Computed values

Q: What does WC give for rutile TiO2 ((001) plane strained biaxially by +0.75%) (remark: without LO-TO splitting)?
A: The top zone-centre optical mode is 791 cm⁻¹.
Experimentally, unstrained TiO2 (rutile, P42/mnm) has a highest zone-centre phonon of 826 cm⁻¹ (Raman).

Q: What does mBJ give for orthorhombic ScSbO4 in Cmmm (strained +3.6% in shear between [001] and [010]) (remark: doubtful: the differences between the cells may be largely numerical noise or rounding)?
A: The hole effective mass (harmonic mean over directions) is 2.247 m0.

Task: estimate the GW (G₀W₀@LDA) result for CsCl-type CsBr (pressurized to 6 GPa).
Answer: calculated smallest valence-to-conduction band gap at the same k-point 6.602 eV
Experiment gives CsBr (CsCl type, Pm-3m) at ambient pressure a band gap of 7.3 eV (mostly low-temperature values).

Task: estimate the LDA result for orthorhombic ordered Sc0.75Al0.25N in Pmmm (remark: without LO-TO splitting).
Answer: top zone-centre optical mode 699 cm⁻¹

Task: estimate the LDA result for Ga3AlO6 in R32 (R32 order with 38% unlike pairs).
Answer: calculated energy band gap 2.90 eV
Measurements on Al0.5Ga1.5O3 (alloy, monoclinic beta, C2/m) find a band gap of 5.15 eV (film, XPS energy loss onset).

Task: estimate the GW (G₀W₀@PBE) result for Ga4PAsSb2 in Cm (remark: doubtful: the step to a band edge, which was taken from another method's bands, may not hold here).
Answer: calculated energy band gap 0.90 eV

Q: What does GGA-PBEsol give for MgCd3Zn2Te6 in P3m1 (+2% biaxial strain in the (0001) plane)?
A: The strain-induced change in total energy is 5.738 meV per atom and the average in-plane stress (tensile positive) is 1.465 GPa.

Q: What does GGA-PBEsol give for Al2NP in P3m1?
A: The elastic stiffness coefficient c44 is 49.00 GPa, the Poisson's ratio (Hill) is 0.294, the empirically estimated Vickers hardness is 8.449 GPa, the longitudinal sound speed in the polycrystalline material is 8.345 km/s, the vt (polycrystal) is 4.509 km/s and the Debye temperature from elastic constants is 608.5 K.

Q: What does GGA-PBE give for rhombohedral ScAlO3 in R32 (88% unlike-species pairs, R32 ordering) (remark: doubtful: it includes the strain energy of another functional's geometry)?
A: The E − E(R32 order, 75% unlike pairs) is 8.659 meV per atom.

Task: estimate the GGA-PBE result for fcc Nb (remark: doubtful: the cell is unstable against strain in DFT).
Answer: elastic stiffness coefficient c11 -16.76 GPa, elastic stiffness coefficient c12 254.6 GPa and elastic stiffness coefficient c44 -50.36 GPa

Task: estimate the GGA-PBEsol result for tetragonal YBaCuCrO5 in P4mm.
Answer: volumetric mass density 6.280 g cm⁻³, average nearest-neighbour interatomic distance 2.048 angstrom, a-axis length 3.855 angstrom, lattice parameter c 7.505 angstrom and mean distance between the chromium site and the 5 closest atoms 1.927 angstrom

Q: What does PBE+U give for triclinic Sr2VRuO6 in P-1?
A: The formation energy per atom is -2.59 eV/atom.

Q: What does GFN1-xTB (tight binding) give for 4H-Ge ((10-10) plane strained biaxially by +2.25%)?
A: The lowest optical phonon frequency at Γ (imaginary shown as negative) is 42.21 cm⁻¹.

Task: estimate the GGA-PBE result for monoclinic Ta2VMoP4 in Pm (+1% [010] uniaxial strain).
Answer: d_max from P to its first coordination shell 2.984 angstrom and mean transverse normal strain -0.215 %

Task: estimate the GGA-PBE result for hexagonal ordered Si0.5Ge0.5 in P-6m2.
Answer: bulk elastic modulus 74 GPa

Q: What does SevenNet-0 (machine-learned potential) give for monoclinic Al2TaNbSe8 in C2/m?
A: The lowest optical phonon frequency at Γ (imaginary shown as negative) is -91.31 cm⁻¹.

Q: What does HSE06@PBE give for a nanosheet of PtSSe (remark: doubtful)?
A: The VBM depth below vacuum is 6.89 eV.

Q: What does r²SCAN give for orthorhombic TlCdI3 in Cmcm (keeping the TlGeI3 lattice)?
A: The average nearest-neighbour interatomic distance is 3.097 angstrom and the mean distance between the cadmium site and the 6 closest atoms is 3.014 angstrom.

Task: estimate the GGA-PBEsol result for Ge2Bi2Te5 in Cm.
Answer: atomic volume 31.1 Å³/atom

Q: What does r²SCAN give for a sheet of CdBr2 (on the lattice of HgBr2)?
A: The VBM depth below vacuum is 7.58 eV.

Task: estimate the HSE06 result for cubic SnZn3Zr4O12 in Im-3 (keeping the SnZn3Ti4O12 lattice).
Answer: calculated energy band gap 4.68 eV

Task: estimate the MACE-MPA-0 (machine-learned potential) result for Pb3Ti2SnO9 in Cm.
Answer: formation energy per atom -2.15 eV/atom

Q: What does rigid-ion Morse (force field) give for SnGeO4 in Cmmm (+2% biaxial strain in the (001) plane)?
A: The strain-induced change in total energy is 11.97 meV per atom and the average in-plane stress (tensile positive) is 8.711 GPa.

Q: What does MACE-MPA-0 (machine-learned potential) give for cubic perovskite LaGaO3 (pressurized to 4 GPa)?
A: The atomic volume is 11.7 Å³/atom.
Experiment gives LaGaO3 (Pnma) at ambient pressure a volume of 11.74 Å³/atom (diffraction).

Q: What does GGA-PBEsol give for hexagonal ordered In0.5Ga0.5N in P63mc?
A: The a-axis length is 3.291 angstrom, the lattice parameter c is 10.69 angstrom, the volumetric mass density is 7.037 g cm⁻³, the average nearest-neighbour interatomic distance is 1.980 angstrom, the minimum first-shell distance around Ga is 1.890 angstrom and the d_max from Ga to its first coordination shell is 2.042 angstrom.

Task: estimate the PET-OMat-S (machine-learned potential) result for tetragonal CsLiCoF4 in P4/mmm (remark: not the ground state).
Answer: bulk elastic modulus 35 GPa

Q: What does LDA give for tetragonal ordered Sc0.5In0.5N in P4/mmm (remark: without LO-TO splitting)?
A: The top zone-centre optical mode is 527 cm⁻¹.

Q: What does r²SCAN give for GeSc2SeTe3 in Imm2?
A: The d_max from Se to its first coordination shell is 2.909 angstrom.

Q: What does r²SCAN give for tetragonal MoTi3Nb2N6 in P4/mmm (keeping the HfTi3Nb2N6 lattice)?
A: The near-Fermi-level density of states (DOS, window half-width ≈ 0.4 eV) is 0.522 states/eV per atom.

Q: What does GGA-PBEsol give for orthorhombic Mg2RuO4 in Cmce?
A: The near-Fermi-level density of states (DOS, window half-width ≈ 0.4 eV) is 0.463 states/eV per atom, the DOS spin polarization near EF is -63.18 % and the maximum local spin moment is 1.371 μB.

Q: What does LAK give for BaPd2P2 in P4/mmm?
A: The formation energy per atom is -0.85 eV/atom.

Q: What does GGA-PBEsol give for rhombohedral ordered Hf0.5Zr0.5C in R-3m ((0001) plane strained biaxially by +2%)?
A: The atomic volume is 12.8 Å³/atom.